Computed values

[DFT-r2SCAN] HoAgTi2O6 (space group Pm, monoclinic): volume = 11.2 Å^3/atom
[r²SCAN+rVV10] ZnNiF6 (space group R-3, rhombohedral): volume = 10.7 Å^3/atom
[DFT-r2SCAN] Pd8CuAg5Hg2 (space group P4/mmm, tetragonal): volume = 16.1 Å^3/atom
[r²SCAN+rVV10] LiMg2InTe4 (space group I-42m, tetragonal): volume = 33.1 Å^3/atom
[r²SCAN+D4] zavaritskite (bismuth oxyfluoride): volume = 14.4 Å^3/atom [experiment: volume = 14.66 Å³/atom (diffraction)]
[r²SCAN+rVV10] Cs2Ba2SrO4 (space group P-3m1, trigonal): volume = 23.3 Å^3/atom
[DFT-r2SCAN] KCo26Ni (space group P-3, trigonal): volume = 12.7 Å^3/atom
[r²SCAN+rVV10] Pt5Ge (space group P-3m1, trigonal): volume = 15.1 Å^3/atom
[DFT-r2SCAN] Ca2(O2)(OH)2 (space group C2/m, monoclinic): volume = 11.6 Å^3/atom
[r²SCAN+rVV10] ZnIn2Se4 (space group Fd-3m): volume = 24.5 Å^3/atom [experiment: ZnIn2Se4 (I-4): volume = 26.60 Å³/atom (diffraction)]
[DFT-r2SCAN] MnPd2Cd (space group P2/m, monoclinic): volume = 15.9 Å^3/atom
[DFT-r2SCAN] Ca5Al2Si2N8 (space group Pbcn): volume = 12.9 Å^3/atom
[DFT-r2SCAN] InClF2 (space group C2221, orthorhombic): volume = 17.2 Å^3/atom
[DFT-r2SCAN] YNi3 (space group P-4m2, tetragonal): volume = 14.1 Å^3/atom [experiment: YNi3 (R-3m): volume = 14.57 Å³/atom (diffraction)]
[DFT-r2SCAN] SrAgScTeO6 (space group Pc): volume = 12.5 Å^3/atom
[r²SCAN+rVV10] Pb2Hf2Ge11O30 (space group C2/m, monoclinic): volume = 10.2 Å^3/atom